Calculated properties

[r²SCAN] GaAl3N4 [Cm], temperature: 300 K: κph ∥ a = 130 W/(m·K), lattice thermal conductivity κl in the b direction = 170 W/(m·K), LTC along the c-axis = 140 W/(m·K)
[r²SCAN] CuMo2SbO8 [C2/c], temperature: 300 K: κph ∥ a = 1.4 W/(m·K), lattice thermal conductivity κl in the b direction = 1.8 W/(m·K), LTC along the c-axis = 2.4 W/(m·K)
[r2SCAN+U] orthorhombic perovskite calcium manganite, temperature: 300 K: phonon thermal conductivity (κph) = 8.8 W/(m·K), lattice thermal conductivity κ_pure of isotopically pure material = 8.9 W/(m·K), polycrystalline lattice thermal conductivity (100 nm grain size) = 6.1 W/(m·K), thermal diffusivity of the lattice = 2.9 mm²/s, volumetric specific heat at constant volume = 3.07 MJ/(m³ K), Cv-weighted anharmonic phonon linewidth as % of frequency = 1.6 [measured: thermal conductivity 4.15 W/(m K) (295 K)]
[r²SCAN] SrSc2O4 [Fd-3m], at 600 K: phonon thermal conductivity (κph) = 4.0 W/(m·K), lattice thermal conductivity κ_pure of isotopically pure material = 4.0 W/(m·K), polycrystalline lattice thermal conductivity (100 nm grain size) = 3.3 W/(m·K), thermal diffusivity of the lattice = 1.4 mm²/s, volumetric specific heat at constant volume = 2.75 MJ/(m³ K), Cv-weighted anharmonic phonon linewidth as % of frequency = 6.9